The (1 1 1) face of face-centered cubic Rh (10.9 Å thick film) was studied in revPBE (remark: doubtful: it includes the strain energy of another functional's geometry), where its surface energy per unit area equals 1.8 J m-2. Within r2SCAN, the (110) surface of VFeSb (F-43m) (10.1 Å film) (remark: doubtful) is found to have a CBM depth below vacuum of 4.3 eV. The (1 0 0) face of titanium niobium oxide TiNbO4 (P-42_1m) (7.2 Å thick film) was studied in r2SCAN (remark: doubtful: it includes the strain energy of another functional's geometry), where its surface energy per unit area equals 0.9 J m-2. the indium iodide InI (Cmcm) was studied in PBE0@PBE, where its calculated min. direct gap equals 2.431 eV. The neutral O interstitial in cadmium zinc telluride CdZnTe2 (P3m1) (36-site supercell) was studied in PBE, where its largest host-atom relaxation distance equals 0.537 angstrom. The (11-20) surface of NiAs-type NiTe (P63/mmc) (7.9 Å film) was studied in PET-OMat-S (machine-learned potential), where its surface energy per unit area equals 0.5 J m-2. The (1 0 0) face of iridium cobalt silicide IrCoSi2 (P2_1) (13.7 Å thick film) was studied in PET-OMat-S (machine-learned potential), where its surface energy per unit area equals 2.0 J m-2. 2H-InAgO2 was studied in PBEsol, where its mean atomic volume equals 15 A^3/atom. When InAgO2 (R-3m) is measured, the volume is 14.63 Å³/atom (diffraction). bcc Fe (Im-3m) was studied in PBE, where its density of states within about 0.2 eV of the Fermi energy equals 0.942 states/eV per atom, its mean magnitude of the group velocity on the Fermi surface equals 4.135 10⁵ m/s, its spin polarization near the Fermi level equals 45.81 % and its maximum atom-resolved spin moment equals 2.131 μ_B. In experiments on Fe (Im-3m), the ordered moment is 2.2 μB (bcc, for Fe, 0 K, neutron diffraction). Within LDA, the (0 1 0) face of Ti2SiGe (C2/m) (3.6 Å thick film) is found to have a calculated electronic band gap of 0.0 eV. The (0 1 0) face of SiO2 (Cc) (8.8 Å thick film) was studied in HSE06@PBE, where its calculated min. direct gap equals 3.547 eV. In the lab, bulk SiO2 (P42/mnm) shows an optical gap of 8.75 eV (single crystal, 290 K, optical absorption threshold). The (1 0 0) face of intermetallic CaBeTiPb2 (P4/nmm) (6.7 Å thick film) was studied in r2SCAN, where its magnetization M equals 0.1 Bohr magnetons per atom.